Calculations on Cu2ZnSiS2Se2 [Fmm2] (at 8 GPa) with DFT-PBEsol yield a calculated band-gap energy of 1.11 eV.

With DFT-HSE06, we obtain for LuAu2Sn [Fm-3m] a N(E) within ~0.4 eV of EF of 0.294 states/eV per atom.

Calculations on K3AlF6 [I4/m] with DFT-r2SCAN yield an atomic volume of 15.4 A^3/atom.

With DFT-HSE06, we obtain for ordered CaHf0.5Ti0.5O3 [I4/m] (ε_[100] = +2.4%, uniaxial) a calculated band-gap energy of 4.49 eV.

Calculations on Cu3Mg [Pm-3m] with EAM (force field) yield a bulk modulus B of 99 GPa.

Calculations on FeCo9Ni2 [P3m1] with DFT-PBEsol yield a net magnetization of 1.52 Bohr magnetons per atom.

With DFT-r2SCAN, we obtain for Cd2ZnS2Te [P3m1] an enthalpy of formation of -0.65 eV per atom.

Calculations on MnCu14Al [P4/mmm] with DFT-HSE06 yield a calculated band-gap energy of 0.00 eV.

Calculations on V2TiZr2N5 [R3m] (+1.5% uniaxial strain along [0001], other dimensions held) with DFT-r2SCAN yield a N(E) within ~0.2 eV of EF of 0.514 states/eV per atom, an elastic strain energy of 3.063 meV per atom and a uniaxial stress (tension positive) of 6.646 GPa.

Calculations on Co2Ag2Cu3 [R3m] (at 6 GPa) with PET-OMat-S (machine-learned potential) yield an atomic volume of 12.9 A^3/atom.

With DFT-HSE06, we obtain for Sc2Se2Te [Immm] (under biaxial strain of -1% in the (001) plane) a conduction-band effective mass of 0.51 m_0.

With DFT-PBEsol, we obtain for AuSnBi [P3m1] a N(E) within ~0.2 eV of EF of 0.461 states/eV per atom and an average electron speed at the Fermi level of 10.94 10⁵ m/s.

Calculations on MgCd2Cl6 [C2/m] (on the lattice of MgZn2Cl6) with r2SCAN+rVV10 (remark: doubtful) yield a hole eff. mass (directional harmonic avg.) of 2.263 m_0.

Calculations on CaAg [Pm-3m] with rSCAN yield an atomic volume of 25.2 A^3/atom. When CaAg (Cmcm) is measured, the volume is 27.22 Å³/atom (diffraction).

With r2SCANh, we obtain for CSe2 [Pbcn] a calculated band-gap energy of 2.78 eV.

With DFT-PBEsol, we obtain for 21R-SiC [R3m] (-1% uniaxial strain along [1-100]) a mean strain normal to the load axis of 0.157 %.